Simulation summary

NiCo2Ru2Si10, thin (110)-oriented layer, thickness t ≈ 9 Å (ordered-cell indices), W substitution at the outermost Co sites by vdW-DF => work function φ 4.07 eV
Fe3Tl2S4 (C2/m, #12), neutral missing iron atom (site 1 of 2), vs. pure elements, 36 atoms/cell by r2SCAN+rVV10 (remark: doubtful: it includes the strain energy of another functional's geometry) => formation enthalpy -4.95 eV
PtYAs (P6_3/mmc, #194), lanthanum substitutional on yttrium (site 1 of 2), on 1 of 12 sublattice sites by DFT-PBEsol => energy of substitution -0.17 eV
cinnabar HgTe by DFT-HSE06 => unit-cell parameter a 4.716 Å, cell length c 10.34 Å
WGeAs (C2/m, #12) by DFT-r2SCAN => cell volume per atom 16.9 Å3/atom
CrTa4 (I4/m, #87), (100) facet, t_film = 10.8 Å by r2SCAN+rVV10 => E_surf 3.37 J m⁻²
Sn2Ge2Si3 (P1, #1), antimony substitutional on silicon (site 5 of 6), on 1 of 12 sublattice sites by GAM (remark: doubtful: it includes the strain energy of another functional's geometry) => energy of substitution 0.66 eV
Al4Ga3ZnCa2 (P-4m2, #115), tin substitutional on gallium (4-fold site), on 1 of 12 sublattice sites by HISS => DOS near EF (about ±0.4 eV) 0.182 states/eV per atom
FeCo2Ni (P4mm), (110) surface, 3.5 Å film by DFT-PBEsol => E_surf 2.82 J m⁻²
NiPt4Fe4 (I4/mmm, #139) by EAM (force field) => C44 84.39 GPa, ν_VRH 0.384, longitudinal acoustic velocity (polycrystalline average) 4.145 km s⁻¹, speed of sound (shear waves, polycrystal) 1.796 km s⁻¹, Debye temperature from elastic constants 260.4 K
ZnAg2SiS4 (Pc, #7), bismuth substitutional on sulfur (site 4 of 4), on 1 of 16 sublattice sites by r2SCAN0 => computed largest Eg near the Fermi energy 1.997 eV, computed energy gap between occupied and unoccupied states 1.997 eV, cell spin magnetic moment 1 Bohr magnetons, max. atomic spin moment ms 0.266 Bohr magnetons; vs expt.: undoped ZnAg2SiS4 (monoclinic, Pc): band gap 3.28 eV (direct)
CoRhP (P4/nmm, #129) by DFT-PBEsol => computed band gap 0.00 eV
Pd4Sc3Mg2, thin (0001)-oriented layer, thickness ≈ 9 Å, indices referred to the ordered cell by DFT-HSE06 => work function φ 2.87 eV
TaZrSe4 (P-3m1, #164), bismuth substitutional on selenium (next to 3 Ta), on 1 of 16 sublattice sites by r2SCAN+SOC => DOS near EF (about ±0.4 eV) 0.361 states/eV per atom
Li2CdSiTe3Se (Cm) by DFT-r2SCAN => incompressibility 31 GPa
PrBa2SbO6 (R-3, #148) by DFT-r2SCAN => net magnetization 0.20 Bohr magnetons per atom
BaSrMgS2Br2 (Cmcm) by DFT-r2SCAN => cell volume per atom 28.3 Å3/atom
kotulskite (PdTe) by SCAN+rVV10 => cell volume per atom 21.0 Å3/atom; vs expt.: volume 21.17 Å³/atom (diffraction)
Zn2Cu2PdTi2 (R-3m, #166), (10-11) facet, t_film = 3.6 Å by PBEsol+SOC => work function φ 3.69 eV
NiMg6O8 (Fm-3m, #225) by SCAN => hole effective mass (harmonic mean over directions) 1.340 m₀
Ta4WCr (P4/mmm), neutral Cr vacancy, 24-atom cell, from the pure elements by r2SCAN-L (remark: doubtful: it includes the strain energy of another functional's geometry) => formation enthalpy 2.18 eV
Sr4Ni4SbAs3N2 (P1) by MACE-MPA-0 (machine-learned potential) => ΔEf -0.65 eV per atom
Al4CuAg3La2 (P-4m2, #115) by optB88-vdW => DOS near EF (about ±0.4 eV) 0.649 states/eV per atom
W4S6TeSe (Pm, #6) by rev-vdW-DF2 => Hill shear modulus 38.29 GPa, Hill Young's modulus EH 93.26 GPa, maximum zone-centre vibrational frequency of the computational cell 419.0 cm-1, alloy formation enthalpy from the R3m parent compounds W2S3Te and W2S3Se -3.340 meV atom⁻¹, ν_VRH 0.218, hole effective mass (harmonic mean over directions) 0.813 m₀
Ni3C (P6322), (11-20) surface, 11.3 Å film by DFT-r2SCAN => work function φ 4.56 eV
BiAu, thin (001)-oriented layer, thickness ≈ 12 Å, Cu substituted for the outermost Au by DFT-PBEsol => avg. NN distance rNN 2.653 Å, geometric thickness (center to center of the outermost atoms) 8.757 Å, separation between a replacement atom and the closest atom in the rest of the thin film 2.662 Å
PtTa3 (Pm-3n, #223) by vdW-DF-cx => ΔEf -0.42 eV per atom
CuAl2, thin (010)-oriented layer, ≈8-Å-thick layer, film plane {110} in the underlying cubic frame by DFT-PBEsol => work function φ 4.28 eV
GaHf6P2 (P-62m, #189), (10-10) facet, t_film = 18.5 Å by DFT-PBEsol => work function φ 3.79 eV
Zn2MgO3 (P-3m1, #164), (11-20) facet, t_film = 9.0 Å by HISS => EA 3.17 eV
FePd3Cu (Cmcm) by r2SCAN+rVV10 => cell volume per atom 13.6 Å3/atom
L21 GaCo2Fe, chromium substitutional on iron, on 1 of 8 sublattice sites by DFT-PBEsol => energy of substitution 0.54 eV